DFT results

Formula & Space group & Case & Functional & Remark & Result & measured \\
\hline
olivine-type LiNiPO$_{4}$ & - & - & r2SCAN+rVV10 & in its own antiferromagnetic order & net magnetic moment 0.00 μB per atom & - \\
RhSn$_{2}$ & I4/mcm, no. 140 & - & AM05 & - & lattice constant a 6.395 Å; lattice constant c 5.652 Å & a = 6.398, c = 5.643 Å (CuAl2 type, quenched from above 500 C) \\
gray As & - & - & r2SCANh, Reuss's bound, as under hydrostatic pressure & it relaxed far from the starting structure & bulk modulus 7 GPa & bulk modulus = 59 GPa \\
pyrochlore Yb$_{2}$Ti$_{2}$O$_{7}$ & - & - & rev-vdW-DF2 & - & volume 11.6 Å³ per atom & volume = 11.48 Å³/atom (293 K, diffraction) \\
half-Heusler TiNiSn & - & - & B3LYP & - & bulk modulus 127 GPa & bulk modulus = 124.9 GPa \\
Rb$_{2}$AgVS$_{4}$ & Fddd, no. 70 & using the r2SCAN-rVV10 relaxed structure & HSE06 with spin-orbit coupling & - & theoretical least direct gap 2.48 eV & - \\
scheelite SrWO4 & I41/a & - & PBE+U & - & static dielectric constant 9.7 & static permittivity = 8.1 (scheelite, ceramic, at microwave frequency) \\
Li$_{2}$Pd$_{3}$B & P4$_{3}$32, no. 212 & - & PBE0 & - & formation energy -0.53 eV per atom & - \\
Ni3TeO6 & R3 & - & revPBE & - & net magnetic moment 0.20 μB per atom & - \\
HgCl$_{2}$ & Pnma, no. 62 & - & HSEsol & - & theoretical band gap 4.21 eV & band gap = 4.4 eV \\
rutile-type FeF$_{2}$ & - & - & OFR2 & - & spin moment of Fe 3.31 μB & ordered moment = 4 μB (for Fe, 23 K) \\
rocksalt AgCl & - & - & PBE+D3 & - & bulk modulus 50 GPa & bulk modulus = 44.5 GPa (single crystal, 260 K, from single-crystal elastic constants) \\
CrF3 & R-3c & - & r2SCAN+D3 & D3 may have made this false & lattice constant a 4.929 Å; lattice constant c 13.289 Å & a = 4.989, c = 13.219 Å (VF3 type) \\
galena (PbS) & Fm-3m, no. 225 & - & HSE06+D3 & - & elastic constant C33 164 GPa; elastic constant C44 20.7 GPa; elastic constant C66 20.7 GPa & C44 = 25 GPa (single crystal) \\
WCl$_{4}$ & C2/m, no. 12 & - & rev-vdW-DF2 & - & lattice constant a 11.734 Å; lattice constant b 6.452 Å; lattice constant c 8.148 Å; cell angle β 131.42 degrees & a = 11.782, b = 6.475, c = 8.062 Å (single crystal, single-crystal X-ray diffraction, on the paper's own axes) \\
bcc Ba & - & - & DFT-r2SCAN & - & isotropic shear modulus 5.87 GPa; isotropic Young's modulus 14.3 GPa; isotropic Poisson's ratio 0.219; elastic constant C11 12.6 GPa; elastic constant C33 12.6 GPa & shear modulus = 4.9 GPa (bcc), Young's modulus = 12.4 GPa (bcc), Poisson's ratio = 0.28 (bcc), C11 = 12.6 GPa (single crystal) \\
AgBiP$_{2}$Se$_{6}$ & R-3, no. 148 & using the r2SCAN-rVV10 relaxed structure & r2SCAN0 & - & theoretical least direct gap 2.88 eV & smallest direct gap = 1.67 eV (20 K, micro-thermoreflectance) \\
KNb$_{3}$O$_{8}$ & Cmcm, no. 63 & - & BLYP & - & highest phonon at Γ with LO-TO splitting 947 cm⁻¹ & - \\
half-Heusler GdPdBi & - & - & optB86b-vdW & - & lattice constant a 6.716 Å & a = 6.68 Å (single crystal, XRD on crystal facets) \\
perovskite RbMnF$_{3}$ & - & - & PBE+U & - & electronic permittivity 2.36 & electronic permittivity = 2.1 (300 K, infrared reflectivity) \\
CsTa₃O₆(SeO₃)₂ & P3̄m1, No. 164 & r²SCAN-relaxed geometry & QSGW & - & theoretical least direct gap 6.02 eV & - \\
half-Heusler ZrCoSb & F-43m, no. 216 & - & PBE+U & - & volume 18.8 Å³ per atom & - \\
CeCoIn$_{5}$ & P4/mmm, no. 123 & - & HSE06+D3 & in its own antiferromagnetic order & net magnetic moment 0.00 μB per atom & - \\
TlAsSe₂ & P2₁/c & - & r2SCAN+rVV10, corrected for spin-orbit coupling & - & theoretical band gap 1.11 eV & - \\
perovskite SmScO$_{3}$ & - & - & r2SCAN+D3 & of the electrons alone, at long wavelengths & refractive index 2.12; birefringence 0.0570 & SmScO3 (Pnma): refractive index = 2.07 (film, ellipsometry at 400 nm) \\
Heusler Co$_{2}$FeGa & - & - & DFT-PBEsol & - & net magnetic moment 1.25 μB per atom & saturation moment per atom = 1.292 μB \\
matlockite-type BaClF & P4/nmm & - & rev-vdW-DF2 & - & volume 23.1 Å³ per atom & volume = 23.56 Å³/atom (diffraction) \\
CsCdAuS$_{2}$ & Cmme, no. 67 & - & optB88-vdW & - & volume 28.4 Å³ per atom & volume = 27.93 Å³/atom (diffraction) \\
gamma-CsPbI$_{3}$ & Pnma, no. 62 & - & vdW-DF2 & - & volume 51.9 Å³ per atom & volume = 44.51 Å³/atom (295 K, diffraction) \\
BaIn$_{2}$O$_{4}$ & P2$_{1}$/c, no. 14 & - & HSEsol & - & volume 14.3 Å³ per atom & volume = 14.68 Å³/atom (diffraction) \\
gillespite I (BaFeSi$_{4}$O$_{10}$) & - & - & r2SCAN0 & - & spin moment of Fe 3.50 μB & - \\
monoclinic Li$_{2}$CO$_{3}$ & - & - & MS2 & - & lattice constant a 8.291 Å; lattice constant b 4.960 Å; lattice constant c 6.153 Å; cell angle β 114.01 degrees & a = 8.361, b = 4.977, c = 6.196 Å (298 K, neutron powder diffraction, on the paper's own axes) \\